NaRa₂IO₆ (Fm3̄m) | HSE06 hybrid DFT | calculated Eg^dir: 4.32 eV | crystal density: 7.57 g/cm3
LuCuS2 (R-3m) | HSE06 hybrid DFT | calculated Eg^dir: 2.91 eV
Mn₃Sb₂ (P4̄m2) | r2SCAN+rVV10 | calculated Eg^dir: 1.22 eV
MgSb₂O₆ (P4₂/mnm) | HSE06 hybrid DFT | calculated Eg^dir: 3.20 eV [observed: band gap 4.05 eV (powder, UV-vis diffuse reflectance)]